Task: estimate the PBEsol+SOC result for tetragonal TaAl (space group P4/mmm).
Answer: calculated band-gap energy 0.00 eV
Measurements on TaAl (phase not stated) find a band gap of 0 eV (metallic, no gap).

Task: estimate the BLYP result for orthorhombic TiSO5 (space group Pnma).
Answer: calculated band-gap energy 2.20 eV

Task: estimate the DFT-PBE result for Ba3ZrTi2O9 (space group P4/mmm) (+4.5% shear strain between [100] and [001]).
Answer: calculated band-gap energy 1.72 eV

Task: estimate the DFT (r2SCAN) result for rhombohedral CoPd (space group R-3m) (under an applied pressure of 1.5 GPa).
Answer: calculated band-gap energy 0.00 eV
In the lab, Pd0.5Co0.5 (alloy) at ambient pressure shows a band gap of 0 eV (metallic, no gap).

Q: What does PBEsol0 give for orthorhombic SnGe2O6 (space group C222) (in the Ti2SnO6 lattice)?
A: The calculated band-gap energy is 3.80 eV.

Q: What does DFT-PBEsol give for orthorhombic NbCr (space group Cmmm)?
A: The calculated band-gap energy is 0.00 eV.

Q: What does DFT (LDA) give for trigonal Sn2GeSi (space group P3m1) (-0.75% biaxial strain parallel to (0001))?
A: The calculated band-gap energy is 0.00 eV.

Task: estimate the DFT-PBE result for monoclinic Sn4SSe3 (space group Pm).
Answer: calculated band-gap energy 0.64 eV
In the lab, Sn4SSe3 (alloy, Pnma) shows a band gap of 0.99 eV (77 K).

Task: estimate the DFT-PBEsol result for orthorhombic PtNiGeSi (space group Pmn21) ((001) in-plane biaxial strain of +2.4%, no out-of-plane cell relaxation).
Answer: calculated band-gap energy 0.00 eV

Task: estimate the HSE06@PBE result for M'-YTaO4 (+3% biaxial strain parallel to (100)).
Answer: calculated band-gap energy 5.96 eV
When YTaO4 (P2/c) is measured, the optical gap is 5.1 eV (at an unstated temperature, from absorption and luminescence, on a powder).

Task: estimate the hybrid DFT (HSE06) result for a 2D slab of Hf4Se4TeS3.
Answer: calculated band-gap energy 1.06 eV

Task: estimate the HSE06@PBE result for Y2CdZrO6 (space group P21/c).
Answer: calculated band-gap energy 3.43 eV